Computed values

compound; space group; case; theory; remark; top zone-centre optical mode [cm^-1]; experiment
Na2YBiO4; P2/m; at 2.5 GPa; r2SCAN+D3(BJ)-ATM; without LO-TO splitting; 495; -
Zr6PtSb2; P-62m; -; DFT-PBEsol; without LO-TO splitting; 225; -
monoclinic K1 La2 Nb1 O6; C2/m; (001) in-plane biaxial strain of +2%; DFT-r2SCAN; without LO-TO splitting; 789; -
Ga3PAs2; I-4m2; +2.4% biaxial strain in the (001) plane; DFT-r2SCAN; without LO-TO splitting; 342; -
tetragonal Lu1 Mn1 N1 O1; P4/mmm; -; DFT-HSE06; "not the ground state; without LO-TO splitting"; 509; -
hexagonal Sn1 Ti1; P63/mmc; using the TiGe cell parameters; DFT-r2SCAN; without LO-TO splitting; 361; -
tetragonal Cu1 Eu1 F1 S1; P4/nmm; -; DFT-r2SCAN; without LO-TO splitting; 323; -
tetragonal Nb1 Ni6 Sn1; P4/mmm; -; PET-OMat-S (machine-learned potential); without LO-TO splitting; 256; -
rhombohedral Ba1 Ca2 O6 Se1; R-3; -; DFT-PBEsol; without LO-TO splitting; 673; -
CO2; R-3m; -; DFT (LDA); without LO-TO splitting; 2346; CO2 (alpha-CO2 (cubic), Pa-3): highest zone-centre phonon = 2344 cm⁻¹ (film, 65 K, infrared transmission spectroscopy)
beta-GaSe; -; -; r2SCAN+D3(BJ); without LO-TO splitting; 310; highest zone-centre phonon = 306.4 cm⁻¹ (hexagonal layered (beta), single crystal, Raman scattering)
CsHgZn3As3; Pmm2; -; PET-OMAD-S (machine-learned potential); without LO-TO splitting; 206; -